First-principles data

zinc telluride (ZnTe) in P6_422, Zn-site Be, 1 out of 12 | PBEsol | substitution energy E_sub: 0.36 eV
TiTa2NbC4 in P4/mmm, (110) surface, 6.6 Å film | r2SCAN+SOC (remark: doubtful: it includes the strain energy of another functional's geometry) | surface formation energy: 1.60 J/m^2
BaSrPBr in R3m, (11-20) facet, 4.5 Å thick layer | HSE06 | mean nearest-neighbour distance: 2.924 Å | height difference between the highest and lowest nuclei in the film: 2.212 Å | minimum distance between any two atoms: 2.843 Å
Na2Fe2OSe2 in I4/mmm, (100) surface, 6.0 Å film | PBEsol | N(E) within ~0.2 eV of EF: 0.661 states/eV per atom | spin polarization P close to the Fermi level: -38.94 % | maximum site-projected spin moment: 3.124 μ_B
FeCo4Ga3 in P4/mmm | PBEsol | N(E) within ~0.4 eV of EF: 0.588 states/eV per atom | maximum site-projected spin moment: 2.810 μ_B
SrCuMnTe3 in P2_1/m, (010) facet, 4.1 Å thick layer | PBEsol+SOC | electron affinity χ: 4.80 eV
MgHg4SeTe4 in Imm2, (010) surface, 9.1 Å film | r²SCAN (remark: doubtful: the cells may differ in a second way, such as a distortion that only some of them made, so their differences needn't come from the stated change) | ionisation energy: 5.29 eV
BaPd3Ga4 in P4/mmm, Zn substituting for Ga, 1 in 16 | r²SCAN | lattice parameter a: 4.385 Å | unit-cell parameter c: 8.299 Å | average bond length at the dopant site (9 nearest neighbors): 2.818 Å | lattice volume change on a per-atom basis: -0.197 %
TaCo4Ga3 in I4/mmm, (100) surface, 4.1 Å film | HISS | theoretical band gap Eg: 0.00 eV
Na2LiTaS4 in P-42m, neutral Ta-on-Li antisite, 32-atom cell | DD-r2SCANH | theoretical HOMO-LUMO gap: 3.607 eV
TiCu6Al6 in C2/m, Al-site Zn (site 2 of 3), 1 out of 12 | PET-OMat-S (machine-learned potential) | substitution energy E_sub: 0.37 eV
MnCo2Ge in Fm-3m | LDA | N(E) within ~0.4 eV of EF: 0.481 states/eV per atom | spin polarization P close to the Fermi level: 37.31 % | maximum site-projected spin moment: 2.857 μ_B; vs expt.: ordered moment = 3.25 μB (for Mn, XMCD)